First-principles data

La2Rh3Zn (R-3m) | DFT (r2SCAN) | volume per atom: 18.9 Å³ per atom
Li7Co3Mn2O12 (C2/m) | r2SCAN+U | volume per atom: 8.1 Å³ per atom
WP2O7 (P21) | r2SCAN+U | volume per atom: 13.9 Å³ per atom; vs lab value: WP2O7 (Pa-3): volume = 12.56 Å³/atom (diffraction)
La2ScAlO6 (P21/c) | DFT (r2SCAN) | volume per atom: 12.1 Å³ per atom
Ba8PtP2 (C2/m) | DFT (r2SCAN) | volume per atom: 47.2 Å³ per atom
Li6Pd2O7 (P-1) | DFT (r2SCAN) | volume per atom: 9.4 Å³ per atom
IrPtCu2 (R-3m) | DFT (r2SCAN) | volume per atom: 13.4 Å³ per atom
SrPdSi (P21/c) | DFT (r2SCAN) | volume per atom: 23.0 Å³ per atom
ordered Sr0.5Ca0.5AuBi (P-3m1) | r2SCAN+rVV10 | volume per atom: 27.8 Å³ per atom
La2Zn6Ge3 (P-62m) | DFT (r2SCAN) | volume per atom: 19.2 Å³ per atom; vs lab value: volume = 19.41 Å³/atom (diffraction)
Fe5Co3 (I4/mmm) | DFT (r2SCAN) | volume per atom: 11.4 Å³ per atom
YScSbTe (R3m) | r2SCAN+rVV10 | volume per atom: 27.4 Å³ per atom
Sc2WH6 (Fm-3m) | DFT (r2SCAN) | volume per atom: 8.7 Å³ per atom
Ba2YTi3O8 (P4/mmm) | r2SCAN+U | volume per atom: 13.0 Å³ per atom
Y3Zn9Sn2 (Immm) | DFT (r2SCAN) | volume per atom: 18.9 Å³ per atom
Cr3TaS8 (R-3m) | DFT (r2SCAN) | volume per atom: 18.9 Å³ per atom